Computed values

formula	symmetry	functional	remark	atomic volume [Å^3/atom]	lab value
HZn2AsO5	P-1	DFT-r2SCAN	-	11.6	volume 11.64 Å³/atom (diffraction)
alpha-cristobalite SiO2	P41212	SevenNet-l3i5 (machine-learned potential)	-	15.4	volume 14.11 Å³/atom (10 K, diffraction)
froodite (Bi2Pd)	-	PET-OMAD-S (machine-learned potential)	-	24.8	volume 24.95 Å³/atom (diffraction)
AlTaCSi	R3m, #160	SevenNet-0 (machine-learned potential)	doubtful: it relaxed to a cell whose proportions differ from the given one's by over 8%	13.4	-
Co4SiV	Pmc21	PET-OMat-S (machine-learned potential)	-	10.9	-
Mo4CoPtNi2	P4/mmm, #123	PET-OMat-S (machine-learned potential)	-	13.7	-
zinc-blende AlP	F-43m	DFT (LDA)	-	20.1	-
In4PNAs2	Pm, #6	DFT-PBEsol	-	23.9	-
TaNbO5	Pmn21, #31	PET-OMAD-S (machine-learned potential)	-	13.8	-
Fe6SnGe2Si3	P3m1, #156	DFT-PBEsol	-	13.5	-
HfTiO4	I41md	DFT-PBEsol	-	11.3	-
Ba4S3O	Pm-3m, #221	DFT-PBEsol	-	29.5	-
ZrTi7N4	Amm2	DFT-r2SCAN	-	12.8	-
SnSi4Ge4C	Cm, #8	GFN1-xTB (tight binding)	-	20.7	-
HfSiO4	P63mc	MACE-MPA-0 (machine-learned potential)	-	23.4	HfSiO4 (I41/amd): volume 10.73 Å³/atom (diffraction)
CuAl6	C2/m, #12	PET-OMAD-S (machine-learned potential)	-	15.3	-
Li2CdSiO4	C2221	DFT-PBE	-	12.1	Li2CdSiO4 (Pnma): volume 11.11 Å³/atom (diffraction)
InGaAl2N4	I-4, #82	PET-OMAD-S (machine-learned potential)	-	11.8	-
LaNiC2	Amm2, #38	DFT-PBE	-	14.0	-
Pt2Ni2Ga3Al3	Pm, #6	DFT-PBE	-	15.3	-
Sr3NbO4	Pm-3m	DFT-r2SCAN	-	15.2	-
CaPbTi2O6	Pmm2, #25	SevenNet-0+D3(BJ) (machine-learned potential)	-	13.0	-
SnSi2	I41/amd, #141	DFT-r2SCAN	-	24.6	-
InTe	R3m, #160	SevenNet-0+D3(BJ) (machine-learned potential)	-	35.4	InTe (Fm-3m): volume 29.22 Å³/atom (diffraction)
MnS	Fm-3m	DFT (LDA)	-	13.8	MnS (F-43m): volume 21.95 Å³/atom (diffraction)
PtGe4	P4/nbm	PET-MAD-S 1.6 (machine-learned potential)	-	17.9	-
TiNbO4	I-4m2	MACE-MPA-0 (machine-learned potential)	-	12.5	-
Mg5Pb	P-62m, #189	PET-MAD-S 1.6 (machine-learned potential)	-	23.5	-
FeCoPt2	Pmmm	EAM (force field)	-	12.8	-
CsKAgBiI6	F-43m, #216	DFT-PBEsol	-	42.3	-
ordered Si0.25Ge0.75O2	P2, #3	DFT-PBEsol	-	8.8	-
Cs4SnGeICl11	Cm	r2SCAN+D3(BJ)-ATM	-	31.8	-